DFT results

According to rigid-ion Morse (force field), alpha-cristobalite silica [P4₁2₁2] has a volume of 13 Å³ per atom. In the lab, it shows a volume of 14.40 Å³/atom (338 K, diffraction). According to SOGGA, orthorhombic TaRh [Pmma] has a volume of 15 Å³ per atom. According to DFT-r2SCAN, rhombohedral Ru₂AgCu₄ [R3m] has a volume of 13 Å³ per atom. According to DFT-r2SCAN, tetragonal Nb₈V [I4/mmm] (-2.4% uniaxial deformation along [001]) has a volume of 17 Å³ per atom. At the DFT-PBEsol level, triclinic Zr₂Mo₃WO₁₆ [P1] ((001) in-plane biaxial strain of -1%) shows a volume of 13 Å³ per atom. At the DFT-r2SCAN level, MnRuRhGe [F-43m] shows a volume of 14 Å³ per atom. According to DFT-r2SCAN, tetragonal Ti₅In₄Ga [P4/mmm] (+1.5% uniaxial deformation along [110]) has a volume of 18 Å³ per atom. At the BEEF-vdW level, monoclinic C₃₄H₂₈N₄ [C2/m] (under 1.5 GPa) shows a volume of 9 Å³ per atom. Experiment gives C34H28N4 (C2/m) at ambient pressure a volume of 10.25 Å³/atom (296 K, diffraction). At the DFT-r2SCAN level, MgTiCdGa [Pmmm] shows a volume of 18 Å³ per atom. At the DFT-r2SCAN level, monoclinic CuFeBr₂I₂ [C2] shows a volume of 34 Å³ per atom. At the DFT-PBEsol level, trigonal Sc₉Al₃N₂ [P-3m1] ((0001) in-plane biaxial strain of +1.5%) shows a volume of 19 Å³ per atom. According to WC, monoclinic ReFe [C2/m] has a volume of 12 Å³ per atom. At the SevenNet-l3i5 (machine-learned potential) level, Pt2Cu7 [P-31m] shows a volume of 13 Å³ per atom. According to DFT (LDA), cubic perovskite lead metastannate [Pm-3m] has a volume of 13 Å³ per atom. Measurements on PbSnO3 (Fd-3m) find a volume of 15.39 Å³/atom (diffraction). At the DFT-r2SCAN level, tetragonal Ti₅Rh₄Pt [P4/mmm] shows a volume of 15 Å³ per atom. According to SCAN+rVV10, tetragonal FrCsPtH₂ [P4/nmm] has a volume of 26 Å³ per atom. At the MACE-MPA-0 (machine-learned potential) level, monoclinic sodium antimony disulfide (NaSbS₂) [C2/c] shows a volume of 25 Å³ per atom. As measured, NaSbS2 (P-1) has a volume of 23.95 Å³/atom (diffraction). According to DFT-HSE06, tetragonal PrAgAl₃ [I4mm] ((100) in-plane biaxial strain of +0.75%) has a volume of 21 Å³ per atom. According to rVV10, triclinic C₆H₁₆O₄P₂ [P-1] has a volume of 9 Å³ per atom. Experimentally, it has a volume of 9.21 Å³/atom (294 K, diffraction). At the DFT-HSE06 level, orthorhombic MgHg₂Zn₃Te₆ [Pmm2] (under 4 GPa) shows a volume of 29 Å³ per atom. At the PET-MAD-S 1.6 (machine-learned potential) level, trigonal Sn₂GeSeTe₂ [P3m1] ((0001) in-plane biaxial strain of -3%) shows a volume of 29 Å³ per atom. At the DFT-PBEsol level, monoclinic TaWS₅ [C2/c] (under 1.5 GPa) shows a volume of 21 Å³ per atom. According to r2SCAN+D3(BJ), triclinic C₃₀H₃₂N₂O₂ [P-1] (under 1 GPa) has a volume of 8 Å³ per atom. Experiment gives C30H32N2O2 (P-1) at ambient pressure a volume of 9.14 Å³/atom (293 K, diffraction). According to r2SCAN+D3(BJ), trigonal ZrTaS₂Te₂ [P3m1] (-3.6% uniaxial deformation along [1-100]) has a volume of 24 Å³ per atom. According to SevenNet-0 (machine-learned potential), tetragonal CsNaVF₂Br₄ [I-4m2] has a volume of 31 Å³ per atom. According to HISS, tetragonal HfPd₉Sn₂ [P4/mmm] has a volume of 16 Å³ per atom. According to DFT-r2SCAN, trigonal MgCd₃Zn₂S₆ [P3m1] ((11-20) in-plane biaxial strain of -2%) has a volume of 23 Å³ per atom. According to SevenNet-l3i5 (machine-learned potential), tetragonal WNi₂Si₂ [I4/mmm] has a volume of 13 Å³ per atom. At the BEEF-vdW level, tetragonal Au₂NiSn [P4/nmm] shows a volume of 18 Å³ per atom. According to DFT-HSE06, TiNi5Cu2 [I4/mmm] (-0.8% biaxial strain in the (001) plane) has a volume of 11 Å³ per atom. According to SevenNet-l3i5+D3(BJ) (machine-learned potential), Li2TeCl6 [P-31m] (+3% uniaxial strain along [1-100]) has a volume of 24 Å³ per atom. According to HSE06+D3(BJ), monoclinic C₁₀Br₈N₂ [P2₁/c] has a volume of 21 Å³ per atom.